Calculated properties

Crystal  Space group  System  Theory  Remark  Result  experiment
AuCoO<sub>2</sub>  P6<sub>3</sub>/mmc  -  HSE  -  computed bandgap energy 1.4 eV  -
zinc-blende BAs  -  -0.8% uniaxial strain along [110]  GGA-PBEsol  without LO-TO splitting  top zone-centre optical mode 698 cm^-1  unstrained BAs (zinc blende, F-43m): highest zone-centre phonon 697.7 cm⁻¹ (single crystal, Raman spectroscopy)
Si<sub>2</sub>STe<sub>3</sub>  Cm  -  rVV10  doubtful: the gap is so narrow that the bands may be inverted  hole effective mass (harmonic mean over directions) 1.236 m_e  -
Ta<sub>2</sub>Al  P6<sub>3</sub>/mmc  -  PET-OMat-S (machine-learned potential)  -  formation energy per atom -0.1 eV/atom  Ta2Al (P42/mnm): formation enthalpy -34.2 kJ/mol (298 K, Knudsen effusion mass spectrometry)
L12 Fe<sub>3</sub>Ga  -  -1% biaxial strain in the (001) plane  r²SCAN  -  total magnetic moment per atom 1.8 μB per atom  -
β-MoGe<sub>2</sub>  -  +1.5% shear strain between [001] and [100]  HSE12  -  computed bandgap energy 0.0 eV  unstrained MoGe2 (phase not stated): band gap 0 eV (metallic, no gap)
HfPtSi  Imm2  -  r²SCAN  -  bulk modulus 190 GPa  -
VPd  Pmma  -  vdW-DF  -  average volume per atom 15 A^3/atom  -
Ru<sub>3</sub>NiSi<sub>2</sub>  P-4m2  -  PET-OMat-S (machine-learned potential)  -  average volume per atom 14 A^3/atom  -
Al2Te3  I41md  -  MS-B86bl  -  computed bandgap energy 2.1 eV  Al2Te3 (phase not stated): band gap 2.5 eV
Sr<sub>2</sub>Ru<sub>4</sub>Ge<sub>2</sub>AsP  Amm2  -  r2SCAN+rVV10  doubtful  density of electronic states g(E) within roughly 0.2 eV on either side of the Fermi level 0.427 states/eV per atom  -
ZrAuGa  F-43m  -  SevenNet-l3i5 (machine-learned potential)  -  average volume per atom 21 A^3/atom  -
Ti2Ag  I4/mmm  +2% uniaxial strain along [100]  r²SCAN  without LO-TO splitting  top zone-centre optical mode 296 cm^-1  -
GeC  P4<sub>2</sub>/mnm  on the lattice of SiC  B1WC  -  computed bandgap energy 2.9 eV  -
NaCdP  P4/nmm  -  r²SCAN  -  formation energy per atom -0.4 eV/atom  -
Cd2Be2STe3  P3m1  -  AM05  -  electron band mass 0.16 m_e  -